First-principles data

r²SCAN gives GaCoO3 (space group Pm-3m) a total magnetic moment per atom of 0.34 μB per atom.
PW91 gives trigonal CdSb2Sn (space group P3m1) a density of states within about 0.2 eV of the Fermi energy of 0.262 states/eV per atom.
GGA-PBE predicts that trigonal CNbSiSn (space group P3m1) has a crystallographic density D_x of 5.886 g/cc, a ⟨d_NN⟩ of 2.103 Å, a unit cell dimension a of 3.283 Å, a c of 7.608 Å and a ⟨d⟩ from the Nb site to its 4 NNs of 2.730 Å.
r²SCAN predicts that monoclinic LaNbO8TaY (space group P2) has a m_h* (harmonic average over directions) of 2.144 mₑ.
GGA-PBEsol gives orthorhombic Hf3N8Si3 (space group Imm2) (at 16 GPa) a calculated bandgap of 1.69 eV.
GGA-PBE predicts that tetragonal BiO2ScSe (space group I4mm) has a m_h* (harmonic average over directions) of 0.464 mₑ.
GGA-PBE gives hexagonal Bi3NiTb5 (space group P-62m) a volume of 27.1 Å³ per atom.
GGA-PBEsol gives rhombohedral CdHgSSe (space group R3m) (-3% biaxial strain in the (0001) plane) an out-of-plane strain ε_⊥ for the (0001) orientation of 2.807 %.
GGA-PBE gives zinc orthosilicate phase II a calculated bandgap of 2.83 eV. In the lab, Zn2SiO4 (willemite, R-3) shows a band gap of 5.4 eV.
PBE+D3(BJ) gives orthorhombic Al2B3GaN6 (space group Amm2) (remark: doubtful) a m_h* (harmonic average over directions) of 0.924 mₑ.
GGA-PBE predicts that orthorhombic O6PbSrZr2 (space group Pmm2) (-3.6% uniaxial strain along [010], other dimensions held) has a ⟨d_NN⟩ of 2.141 Å, a minimum distance from Pb to its nearest neighbors of 2.512 Å and a maximum distance from Pb to its first-shell neighbors of 2.536 Å.
GGA-PBE predicts that orthorhombic Ba3O9Sn2Zr (space group Cmmm) (on the lattice of Ba3ZrTi2O9) has a calculated lowest direct bandgap of 2.942 eV.
GGA-PBE gives monoclinic AlGa2N6Sc3 (space group Cm) (+1.6% biaxial strain in the (100) plane) a maximum distance from Sc to its first-shell neighbors of 2.149 Å and an out-of-plane strain ε_⊥ for the (100) orientation of -1.077 %.
GGA-PBEsol predicts that orthorhombic O5SnW (space group Pmc21) has a ΔE_f of -1.85 eV atom⁻¹.
PET-OMat-S (machine-learned potential) gives monoclinic CHfN2Nb2 (space group C2/c) a ΔE_f of -1.11 eV atom⁻¹.
GGA-PBEsol predicts that B2 AlPd has a volume of 14.1 Å³ per atom.
MACE-MPA-0 (machine-learned potential) gives hexagonal Ag2Li (space group P-62m) (-2.4% uniaxial strain along [1-100]) a volume of 16.7 Å³ per atom.
GGA-PBEsol gives orthorhombic Sr2PbO4 (strontium orthoplumbate) (space group Pbam) (+1.5% uniaxial strain along [100]) a unit cell dimension a of 6.243 Å, a lattice parameter b of 10.01 Å, a c of 3.504 Å, a crystallographic density D_x of 6.770 g/cc, a ⟨d_NN⟩ of 2.287 Å and a minimum distance from Pb to its nearest neighbors of 2.129 Å. In experiments on Sr2PbO4 (orthorhombic Pbam), a = 6.159, b = 10.078, c = 3.502 Å (single crystal, single-crystal X-ray diffraction, on the paper's own axes).
MACE-MPA-0 (machine-learned potential) gives cubic O6PbSn2Sr (space group Fm-3m) a bulk elastic modulus of 133 GPa.
PET-OMat-S (machine-learned potential) predicts that KHgCO3F (space group P-6m2) has a VRH shear modulus G of 16.25 GPa, a Young's modulus (Voigt–Reuss–Hill average) of 44.20 GPa, an elastic constant C11 of 77.04 GPa, an elastic constant C12 of 45.66 GPa, an elastic constant C13 of 35.14 GPa and an elastic constant C33 of 86.41 GPa.
r²SCAN predicts that B1 yttrium mononitride has a volume of 14.7 Å³ per atom. Experiment gives it a volume of 14.50 Å³/atom (diffraction).
GGA-PBE gives rhombohedral La2O6ScTi (space group R-3) (remark: doubtful) a density of states within about 0.2 eV of the Fermi energy of 0.223 states/eV per atom and a spin polarization around the Fermi energy of 92.12 %.
rev-vdW-DF2 predicts that orthorhombic ordered GeTe0.5Se0.5 (space group Pmc21) (-2.4% uniaxial strain along [100]) has a unit cell dimension a of 3.983 Å, a lattice parameter b of 4.534 Å, a c of 11.50 Å, a crystallographic density D_x of 5.627 g/cc, a ⟨d_NN⟩ of 2.629 Å and a minimum distance from Te to its nearest neighbors of 2.770 Å.
r²SCAN+D3(BJ) gives monoclinic MoS2Se2W (space group Cm) (remark: doubtful) a m_e* of 0.66 mₑ.
PET-OMat-S (machine-learned potential) gives trigonal AlGaInP3 (space group P3m1) (remark: without LO-TO splitting) a highest Γ-point phonon frequency of 423 cm^-1.
r²SCAN predicts that cubic BaNb2O6Sr (space group Fm-3m) (+1.5% biaxial strain in the (001) plane) has a volume of 13.8 Å³ per atom.
GGA-PBE gives monoclinic Hf3NiSi4 (space group Pm) (at 7.5 GPa) a calculated bandgap of 0.00 eV.
GGA-PBE predicts that orthorhombic ordered PbGe0.5Si2.5 (space group Cmm2) (+0.8% uniaxial strain along [001]) has a strain energy of 0.360 meV/atom and a stress along the uniaxial loading direction (positive for tension) of 0.580 GPa.
GGA-PBEsol predicts that MnS (space group P63/mmc) (at 7.5 GPa) has a total magnetic moment per atom of 0.00 μB per atom.
GGA-PBEsol gives tetragonal O6PbSr2Zr (space group P4mm) a volume of 14.8 Å³ per atom.
GFN1-xTB (tight binding) predicts that cubic ordered Si0.5Sn0.5 (space group Pm-3m) has a relative total energy (P2/c phase taken as zero) of 207.7 meV/atom.
GGA-PBEsol predicts that NiIn2SnO6 (space group P-6m2) (+3.6% biaxial strain in the (0001) plane, other dimensions held) (remark: doubtful) has a strain energy of 32.87 meV/atom.